Simulation summary

When Cs2CoS2F in P-3m1, #164 (+0.75% strain applied along the [0001] axis) is calculated with PBEsol (remark: without LO-TO splitting), the highest-frequency Γ mode without LO–TO splitting is 334 cm^-1. In experiments on PtTe (R-3m), the highest zone-centre phonon is 185.1 cm⁻¹ (film, Raman). When PtTe in P63/mmc, #194 is calculated with r2SCAN (remark: without LO-TO splitting), the highest-frequency Γ mode without LO–TO splitting is 143 cm^-1. We ran PBEsol on WAu in Cmme, #67 (in the unit cell of NbAu) (remark: without LO-TO splitting) and found that its highest-frequency Γ mode without LO–TO splitting is 162 cm^-1. We ran PBEsol on stannite Cu2ZnSiTe4 in I-42m, #121 (remark: without LO-TO splitting) and found that its highest-frequency Γ mode without LO–TO splitting is 345 cm^-1. When IrIn6 in P4/mmm, #123 is calculated with HISS (remark: without LO-TO splitting), the highest-frequency Γ mode without LO–TO splitting is 164 cm^-1. We ran PBEsol on MgAg2Al2 in C2/m, #12 (remark: without LO-TO splitting) and found that its highest-frequency Γ mode without LO–TO splitting is 341 cm^-1. We ran HSE06 on HfIn3N4 in Pm-3m, #221 ((110) plane strained biaxially by -0.8%) (remark: without LO-TO splitting) and found that its highest-frequency Γ mode without LO–TO splitting is 504 cm^-1. Experiment gives BiSeBr (Pnma) a highest zone-centre phonon of 180 cm⁻¹ (film, Raman). We ran rVV10 on BiSeBr in P63mc (+1.5% biaxial strain in the (0001) plane) (remark: without LO-TO splitting) and found that its highest-frequency Γ mode without LO–TO splitting is 174 cm^-1.